Computed values

- Ba7Ru2O12 [P21212], temperature: 300: Boltzmann equation in r2SCAN mean relative phonon linewidth at room temperature (r2SCAN) 2.8 %, r2SCAN coherence fraction κC/(κP + κC) at room temperature 25 %
- AlSiCN [P3m1]: evGW0 theoretical energy gap 5.0 eV
- LiCuO2 [C2/m], temperature: 300: Boltzmann equation in PET-MAD, on a structure that the potential relaxed and DFT didn't average κL at room temperature (MLIP, BTE) 13.27 W/m-K, κL along the highest-κL direction (BTE, MLIP, 300 K) 29.68 W/m-K, lattice thermal conductivity along the least conductive direction at room temperature (BTE, machine-learned potential) 4.15 W/m-K, highest-to-lowest directional ratio of lattice thermal conductivity κl at room temperature obtained by solving the BTE with a machine learning potential (MLP) 7.15, average isotopically pure lattice thermal conductivity at room temperature (BTE, machine-learning potential) 13.40 W/m-K, phonon ⟨Γ/ω⟩ at room temperature (MLIP, BTE) 4.12 %
- NaN3 [R-3m]: r2SCAN, Reuss's bound at 300 K bulk modulus (Reuss bound) at room temperature calculated with r²SCAN 21.8 GPa; vs experiment: NaN3 (C2/m): bulk modulus = 17.56 GPa (equation of state)
- Ru2 Ta1 Ti1 (111) surface [Fm-3m]: DFT-PBEsol surface energy per unit area 2.7 J/m²
- Mg2BeTeSe2 [Imm2], temperature: 300: Boltzmann equation in PET-MAD, on a structure that the potential relaxed and DFT didn't off-diagonal share of the lattice thermal conductivity at room temperature in an MLIP-based BTE calculation 0.34 %, four-phonon scattering rate normalized to the total rate for heat-carrying phonons at room temperature (BTE with MLP force constants) 10.4 %, phonon mean free path at which the normalized cumulative κL reaches 0.5 (BTE with an MLFF, T = 300 K) 128.0 nm, lattice contribution to the a-axis thermal conductivity at room temperature (MLFF + BTE) 22.24 W/m-K, κph,b (300 K, MLIP + BTE) 17.28 W/m-K, κL along c at room temperature (MLIP-BTE) 17.18 W/m-K
- Er2 Mo1 O6 [P2/c], temperature: 300: hybrid DFT (HSE06) lattice thermal conductivity along the c axis at room temperature (BTE, HSE06) 3.63 W/m-K
- HfOSe [P213]: DFT (r2SCAN) volume 16 A^3/atom
- C4 Ta3 Ti1 [Pm-3m]: r2SCAN, from the Fermi surface average plasma frequency 7.21 eV
- GeSb12O20 [I23]: r2SCAN with independent particles and HSE06's gap Vd 16.4, spread of the absorption onset energy E_onset between polarisations 0.00 eV, high-frequency dielectric constant ε∞ in the independent-particle approximation 5.33, theoretical maximum solar cell efficiency for a film 500 nm thick 0.2 %, absorption coefficient at 589 nm 0.00 per μm
- GeVF8 [Pmna], temperature: 300: Boltzmann equation in r2SCAN+U+rVV10 (remark: without scattering by spins) orientation-averaged phonon thermal conductivity at room temperature from r²SCAN+U Boltzmann transport calculations 4.84 W/m-K, r2SCAN+U BTE phonon thermal conductivity κph in the direction of poorest heat conduction at room temperature 0.98 W/m-K, highest-to-lowest directional LTC ratio at room temperature in r2SCAN+U with dispersion correction 8.2
- Al1 B1 Li2 Mg1 Te5 [C2221]: B3LYP theoretical minimum direct band gap 3.44 eV, theoretical electronic band gap Eg with SOC included 2.98 eV, mass per unit volume 4.05 g/cm^3, ΔE vs. competing phases 100 meV atom⁻¹
- Au1 Fe1 O2 [R-3m], temperature: 300: Boltzmann equation in PET-OMat, on a structure that the potential relaxed and DFT didn't phonon ⟨Γ/ω⟩ at room temperature (MLIP, BTE) 1.39 %, off-diagonal share of the lattice thermal conductivity at room temperature in an MLIP-based BTE calculation 0.51 %, four-phonon scattering rate normalized to the total rate for heat-carrying phonons at room temperature (BTE with MLP force constants) 15.9 %, phonon mean free path at which the normalized cumulative κL reaches 0.5 (BTE with an MLFF, T = 300 K) 96.2 nm
- Cs4Zn2PbSn [Pmmn]: hybrid DFT (HSE06) theoretical energy gap 0.8 eV
- half-Heusler VCoSb: DFT (r2SCAN) mass per unit volume 7.84 g/cm^3, ΔE vs. competing phases 53 meV atom⁻¹, cohesive energy per atom 4.16 eV per atom, density of states at the Fermi energy 0.96 per eV per atom
- Ba1 O2 Sr1 [R-3m]: DFT (r2SCAN) E_form -2.8 eV per atom